DFT results

According to DFT-LDA, InAlPSb [R3m] (+1.5% biaxial strain in the (0001) plane) has a volume of 27.0 Å³ per atom. At the DFT (PBEsol) level, cubic Si3N4 (at 3 GPa) shows a volume of 8.2 Å³ per atom. In the lab, Si3N4 (P63/m) at ambient pressure shows a volume of 10.42 Å³/atom (diffraction). According to PBEsol+D3(BJ), CdHgSeTe [Pmm2] (-3% biaxial strain in the (010) plane) has a volume of 29.6 Å³ per atom. At the DFT (PBE) level, AuCu2 [I4/mmm] (+1% uniaxial strain along [110]) shows a volume of 14.1 Å³ per atom. At the PET-OMAD-S (machine-learned potential) level, CuAu-I GaAlAs2 shows a volume of 22.8 Å³ per atom. According to PBE+D3(BJ), LaBiSe2Cl2 [P4mm] has a volume of 24.8 Å³ per atom. At the optB88-vdW level, ZrP [Fm-3m] (at 5 GPa) shows a volume of 18.1 Å³ per atom. Measurements on ZrP (Fm-3m) at ambient pressure find a volume of 18.30 Å³/atom (diffraction). At the DFT (PBEsol) level, MoTi4N5 [R-3m] shows a volume of 9.4 Å³ per atom.